First-principles data

dicesium tin hexaiodide double perovskite by PBEsol (remark: doubtful) => VRH shear modulus G 3.57 GPa, E_Hill 9.71 GPa, single-crystal elastic constant C11 12.81 GPa, single-crystal elastic constant C12 10.89 GPa, single-crystal elastic constant C44 7.87 GPa, Poisson's ratio from the Hill-averaged bulk and shear moduli 0.360
tetragonal BaO₆SnSrZr (I4̄) by rigid-ion Morse (force field) (remark: doubtful) => VRH shear modulus G 94.15 GPa, E_Hill 235.8 GPa, frequency of the highest optical mode at Γ in the computed cell 902.9 cm⁻¹, ΔH_mix relative to Sr₂ZrSnO₆ (I4/m) and Ba₂ZrSnO₆ (I4/m) 6.531 meV/atom, Poisson's ratio from the Hill-averaged bulk and shear moduli 0.252, aggregate compressional wave velocity VP 6.755 km s⁻¹
monoclinic GaK₃P₂ (C2/c) by PET-OMat-S (machine-learned potential) => VRH shear modulus G 3.45 GPa, E_Hill 9.56 GPa
rock salt magnesium monoxide by PET-OMat-S (machine-learned potential) => VRH shear modulus G 116.5 GPa, E_Hill 278.7 GPa, single-crystal elastic constant C11 271.5 GPa, single-crystal elastic constant C12 93.16 GPa, single-crystal elastic constant C44 139.4 GPa, Poisson's ratio from the Hill-averaged bulk and shear moduli 0.196; vs observed: shear modulus = 130.3 GPa (rock salt, single crystal, 300 K, Brillouin light scattering with XRD), Young's modulus = 310 GPa (at room temperature, on a single crystal), C11 = 289 GPa (single crystal, 293 K), C12 = 95.36 GPa, C44 = 155 GPa (rocksalt (cubic periclase), single crystal, 300 K, Brillouin light scattering), Poisson's ratio = 0.18 (cubic)